When O7Sc2Si2 (C2/m) is measured, the volume is 11.47 Å³/atom (diffraction). At the BEEF-vdW level, thortveitite (O7Sc2Si2) in C2/m, #12 shows a volume per atom of 11.9 Å³/atom.
At the DFT (r2SCAN) level, CaCoOS in Cmc21, #36 shows a maximum first-shell Ca–neighbour separation r_max of 2.273 Å.
According to DFT-LDA, GeO4Sr2 in P21/m, #11 (remark: doubtful: it includes the strain energy of another functional's geometry) has a formation energy of -2.81 eV/atom.
According to DFT (r2SCAN), ZnIn2GeN4 in I-42m has a volume per atom of 13.4 Å³/atom.
According to DFT (r2SCAN), MnO3Sr2 in Immm, #71 has a DOS near EF (about ±0.4 eV) of 0.107 states/eV per atom, a near-EF spin polarization of 7.50 % and a largest atomic spin magnetic moment of 3.167 μ_B.
At the GFN1-xTB (tight binding) level, As3B7N4 in I-4m2, #119 (remark: without LO-TO splitting) shows a highest optical phonon frequency at Γ of 978 cm^-1.
At the DFT (PBEsol) level, Ag3AuCs6I2 in I4mm, #107 shows a volume per atom of 41.6 Å³/atom.
According to DD-PBE0, KRbSiF2Cl4 in Cm has a calculated Eg of 8.25 eV.
According to HSE06+D3(BJ), MoO5V in P4/n, #85 has a net magnetization of 0.14 μB per atom.
According to evGW0@r²SCAN, Ba2LaO6Ru in R-3, #148 (-1.5% biaxial strain in the (0001) plane) (remark: not the ground state) has a calculated Eg of 2.10 eV.
Measurements on Fe0.6Rh0.4 (alloy) find a saturation moment per atom of 2.26 μB (0 K). According to r²SCAN+rVV10, Fe3Rh2 in I4/mmm, #139 has a net magnetization of 2.30 μB per atom.
As measured, CTa2 (P-3m1) has a volume of 13.77 Å³/atom (293 K, diffraction). According to SOGGA11, CTa2 in P-31m, #162 has a volume per atom of 14.2 Å³/atom.
According to vdW-DF3-opt1, B2NiPd in Pmn21, #31 has a DOS near EF (about ±0.2 eV) of 0.394 states/eV per atom.
According to HSE06+BSE, CaI4Sr in P2/m, #10 (-1% biaxial strain in the (100) plane) has a BSE refractive index at 589 nm of 2.131.
At the DFT (PBEsol) level, Ge3Ru2 in P-4c2, #116 (at 12 GPa) (remark: without LO-TO splitting) shows a highest optical phonon frequency at Γ of 371 cm^-1.
According to CAM-B3LYP, Fe2ILiO6 in R3, #146 (remark: without LO-TO splitting) has a highest optical phonon frequency at Γ of 746 cm^-1.
At the hybrid DFT (HSE06) level, Y2ScNa3O6 in C2/m (on the lattice of Y2ScCu3O6) shows a calculated Eg (direct) of 3.652 eV.
At the mBEEF level, Ba2CdO6Te in Fm-3m, #225 shows a volume per atom of 14.9 Å³/atom.
According to r²SCAN+rVV10, PtS2SeSn in C2/m, #12 (-2.25% biaxial strain in the (010) plane) (remark: without LO-TO splitting) has a highest optical phonon frequency at Γ of 387 cm^-1.
According to DFT (r2SCAN), Pt3S3SeTe2 in P3m1, #156 has a calculated Eg of 0.00 eV.
At the PBEsol+D3 level, Al2Ga2S2SeTe3 in P1, #1 shows a volume per atom of 26.1 Å³/atom.
According to DFT (r2SCAN), AlTiZr2 in P4/mmm, #123 (on the lattice of MgZr2Ti) has an average nearest-neighbor distance of 3.038 Å and an average of the 12 shortest interatomic distances from the Al site of 3.141 Å.
At the hybrid DFT (HSE06) level, SrPbCdO2Br2 in Cm (on the lattice of BaPbCdO2Br2) shows an average nearest-neighbor distance of 2.454 Å and an average of the 3 shortest interatomic distances from the Sr site of 2.464 Å.
At the DFT (PBEsol) level, Cd4S3Se in I4/mmm, #139 (-1% uniaxial strain along [100]) (remark: without LO-TO splitting) shows a highest optical phonon frequency at Γ of 243 cm^-1.
According to MS1, AgO4ScSn in I-4, #82 has an electron effective mass m* of 0.56 m_0.
According to MACE-MPA-0 (machine-learned potential), TaNi5 in C2/m has a lowest optical-branch frequency at the BZ center (negative for an imaginary mode) of 119.0 cm^-1.
According to DFT (r2SCAN), Bi2CaO4 in C2/m, #12 has a formation energy of -1.85 eV/atom.
According to DFT (r2SCAN), NbSbTi2 in P4/mmm, #123 has a basal-plane resistivity scaling figure of merit (ρ0λ) of 14.69 10⁻¹⁶ Ω m² and a (ρλ)_c of 11.43 10⁻¹⁶ Ω m².
At the DFT-LDA level, Ti2SnSSe5 in P3m1 shows a volume per atom of 21.6 Å³/atom.
At the DFT (r2SCAN) level, A15 AuNb3 (+1.5% biaxial strain in the (111) plane) shows a lowest optical-branch frequency at the BZ center (negative for an imaginary mode) of 75.57 cm^-1.
According to DFT (PBEsol), CdNZr3 in Pmmm, #47 has a DOS near EF (about ±0.2 eV) of 0.650 states/eV per atom, an arithmetic mean of the Voigt and Reuss shear moduli of 48.58 GPa, a VRH-averaged elastic modulus E of 128.6 GPa, a polarization-averaged intraband plasma energy of 3.458 eV, a ρ × λ (directional average) of 16.33 10⁻¹⁶ Ω m² and a Poisson's ratio (Voigt–Reuss–Hill average) of 0.323.
At the DFT (r2SCAN) level, Ag3Au2CdPd6 in I4mm, #107 shows a DOS near EF (about ±0.4 eV) of 0.494 states/eV per atom.